First-principles data

| formula | symmetry | case | method | remark | result | observed |
|---|---|---|---|---|---|---|
| YHfNO2 | No. 24 | - | WC | - | calculated energy band gap 2.36 eV | - |
| Cd2PbS2Se | No. 1 | - | PBEsol | - | transverse acoustic velocity v_T in polycrystalline form 1.791 km s⁻¹; Debye temperature from elastic constants 207.4 K | - |
| AlAsO4 | P3121 | +1.5% biaxial strain in the (0001) plane | PET-OMat-S (machine-learned potential) | - | cell volume per atom 14.9 A^3/atom | unstrained AlAsO4 (P3121): volume 13.68 Å³/atom (diffraction) |
| Ti4BN3 | No. 221 | - | mBEEF | - | ΔE_f -1.53 eV per atom | - |
| SnSi5C6 | No. 25 | - | PBEsol | - | cell volume per atom 11.1 A^3/atom | - |
| LaNiGe | I41md | - | r²SCAN | - | room-temperature resistivity 106.0 μΩ cm | - |
| rubidium cadmium iridium hydride RbCdIrH6 | No. 216 | - | DSH | - | calculated lowest direct bandgap 4.792 eV | - |
| SiGeO4 | No. 8 | - | HSE06 | - | cell volume per atom 16.8 A^3/atom | - |
| KBr2 | R-3m | - | HSE06 | - | calculated lowest direct bandgap 2.788 eV | - |
| Sc2AsPSe8 | No. 1 | on the lattice of Au2AsPSe8 | rVV10 | - | min. optical phonon freq. at Γ (imag. as negative) 30.67 cm^-1 | - |
| Cd4SnSe2Te3 | No. 160 | - | r²SCAN | - | mass density 6.911 g/cm3; average nearest-neighbor distance 2.951 Å; unit cell dimension a 4.221 Å; lattice parameter c 51.82 Å; average Cd-site bond length (6 nearest neighbors) 2.964 Å | - |
| scandium bismuth oxide ScBiO3 | No. 148 | at 2 GPa | PBEsol | without LO-TO splitting | highest optical phonon frequency at Γ 573 cm^-1 | - |
| GaAl2BAs4 | No. 156 | - | GFN1-xTB (tight binding) | without LO-TO splitting | highest optical phonon frequency at Γ 574 cm^-1 | - |
| barium cadmium oxide Ba2CdO3 | No. 71 | - | HSE06 | - | calculated energy band gap 1.82 eV | - |
| Ba4N2Se | No. 63 | - | r²SCAN | - | mass density 5.424 g/cm3; average nearest-neighbor distance 2.741 Å; unit cell dimension a 4.291 Å; lattice constant b 13.77 Å; lattice parameter c 13.60 Å; average Ba-site bond length (first coordination sphere) 2.835 Å | - |
| ScAgGa2 intermetallic | No. 123 | - | HSE06 | - | min. optical phonon freq. at Γ (imag. as negative) 100.3 cm^-1 | - |
| Y2O2Te | No. 139 | at 10 GPa | PBEsol | - | cell volume per atom 16.9 A^3/atom | - |
| ScCuGe | P-62m | - | LDA | doubtful: it includes the strain energy of another functional's geometry | ΔE_f -0.71 eV per atom | - |
| Na2LuScSeS3 | Pm | - | WC | - | calculated energy band gap 1.61 eV | - |
| aluminum gallium telluride AlGa3Te4 | No. 221 | - | PBEsol | - | mean density of states in a window of roughly ±0.4 eV centred on E_F 0.379 states/eV per atom | - |
| Ti4C2GeAl | P-6m2 | - | PBEsol | - | mean density of states in a window of roughly ±0.2 eV centred on E_F 0.384 states/eV per atom; Voigt–Reuss–Hill shear modulus 119.8 GPa; modulus of elasticity (Hill average) 286.1 GPa; second-order elastic constant C11 315.0 GPa; second-order elastic constant C12 76.15 GPa; second-order elastic constant C13 80.92 GPa | - |
| magnesium zinc selenide Mg3ZnSe4 | No. 215 | - | PBE0 | - | calculated lowest direct bandgap 3.849 eV | - |
| manganese silicide MnSi2 | No. 181 | - | PBEsol | without LO-TO splitting | highest optical phonon frequency at Γ 470 cm^-1 | - |
| potassium aluminum indium oxide K2AlInO4 | No. 10 | - | r²SCAN+D3(BJ) | without LO-TO splitting | highest optical phonon frequency at Γ 576 cm^-1 | - |